First-principles data

| formula | symmetry | system | theory | remark | result | expt. |
|---|---|---|---|---|---|---|
| Mg6Cu16Si7-type Mn6Ni16Ge7 | - | Ga_Ge center (site 1 of 2), 1 in every 7 substituted | DFT-PBEsol | - | density of electronic states g(E) within roughly 0.4 eV on either side of the Fermi level 0.642 states/eV per atom; cell spin magnetic moment 23.42 μ_B; maximum local spin moment 3.546 μ_B | - |
| HfWTe8 | P422 | - | DFT-PBE | - | density of electronic states g(E) within roughly 0.2 eV on either side of the Fermi level 0.305 states/eV per atom | - |
| CdPb3Se4 | Pm-3m | - | SCAN | doubtful: it includes the strain energy of another functional's geometry | ΔHf -0.6 eV/atom | - |
| Sc2InN3 | P-3m1 | (10-10) surface, 8.4 Å film | DFT-r2SCAN | - | ionisation energy 3.7 eV | - |
| (100) ordered Ge0.75Si0.25 surface | P-4m2 | 5.9 Å thick hydrogen-passivated film | DFT (LDA) | - | E_vac − E_CBM 3.2 eV | - |
| Zn3Cd2S5 | #8 | B replacing Zn (site 2 of 3), 1-in-9 replacement | PET-OMat-S (machine-learned potential) | - | ΔE_sub 2.9 eV | - |
| (111) L12 Cu3Au surface | Pm-3m | 4.3 Å slab | PET-OMAD-S (machine-learned potential) | - | specific surface energy 1.4 J m⁻² | - |
| In2O3 | R3m | V_O[0] center (site 3 of 3), 35-atom simulation cell, O-rich chemical potentials | SCAN | doubtful: it includes the strain energy of another functional's geometry | defect formation energy 4.0 eV | - |
| Au3AgIn | P3m1 | - | DFT-PBEsol | - | density of electronic states g(E) within roughly 0.2 eV on either side of the Fermi level 0.334 states/eV per atom | - |
| InSb | - | (110)-oriented slab, ~9 Å thick | HSE06@PBE | - | ionisation energy 4.8 eV | - |
| (11-20) ordered Sn0.5Ge0.5 surface | P3m1 | 4.3 Å thick hydrogen-passivated film | PET-MAD-S 1.6 (machine-learned potential) | - | γ (relative to bulk and molecular H2) 0.432 J m⁻² | - |
| V2Si3C5 | P3m1 | C_Si[0] center (site 3 of 3), 40-site supercell, all Δμ = 0 relative to the elemental phases | optB86b-vdW | doubtful: it includes the strain energy of another functional's geometry | defect formation energy 3.8 eV | - |
| (0001) alpha-quartz SiO2 surface | - | 16.4 Å slab | SevenNet-l3i5+D3(BJ) (machine-learned potential) | - | specific surface energy 2.4 J m⁻² | SiO2 (quartz, P3121): mean surface energy = 0.78 J/m² (powder) |
| GeSi11 | P3m1 | N substituting for Ge, 1 in 4 | DFT (LDA) | - | unit-cell edge length a 3.790 Å; c-axis lattice parameter 18.73 Å; avg. dopant–NN distance (4 neighbors) 1.999 Å; volumetric strain based on volume per atom -2.866 % | - |
| (11-20) w-BN surface | - | 3.8 Å slab | HSE06@PBE | - | calculated band gap 3.5 eV | bulk BN (h-BN, P63/mmc): band gap = 6.1 eV |
| ordered Hf0.5Zr2.5SiO8 | I-4m2 | - | MACE-MPA-0+D3(BJ) (machine-learned potential) | - | incompressibility 242 GPa | - |
| SnPtS4 | C2/m | free-standing 2D crystal, 2L | PBE+D3(BJ) | - | E_vac − E_CBM 4.8 eV | - |
| (11-20) BeZnS2 surface | R3m | 7.2 Å slab | DFT-PBEsol | - | ionisation energy 6.3 eV | - |
| LuScSi2O7 | C2 | Cl_O center (site 3 of 4), 1 in every 21 substituted | DFT-PBEsol | - | cell spin magnetic moment 1 μ_B; maximum local spin moment 0.192 μ_B | - |
| WMoCuAl5 | P4/mmm | neutral Mo-on-Al antisite (next to 8 Al and 4 W), 32-atom cell | r2SCAN+rVV10 | - | density of electronic states g(E) within roughly 0.4 eV on either side of the Fermi level 0.261 states/eV per atom | - |
| ordered Hf0.5Zr0.5Si0.5Ge0.5O4 | I-4m2 | - | SevenNet-l3i5+D3(BJ) (machine-learned potential) | - | average volume per atom 11 A^3/atom | - |
| GeO2 | P63/mmc | - | rigid-ion Morse (force field) | - | average volume per atom 21 A^3/atom | GeO2 (P42/mnm): volume = 9.22 Å³/atom (diffraction) |
| ordered In0.5Ga0.5Te | P-6m2 | V_In[0] center, 32-site supercell, all Δμ = 0 relative to the elemental phases | rev-vdW-DF2 | doubtful: it includes the strain energy of another functional's geometry | defect formation energy 1.5 eV | - |
| TiTaSi4 | Amm2 | Ge_Si center (site 3 of 4), 12.5% Ge substitution | DFT-r2SCAN | - | unit-cell edge length a 3.588 Å; b-axis lattice constant 3.552 Å; c-axis lattice parameter 13.83 Å; avg. dopant–NN distance (8 neighbors) 2.613 Å; volumetric strain based on volume per atom 1.651 % | - |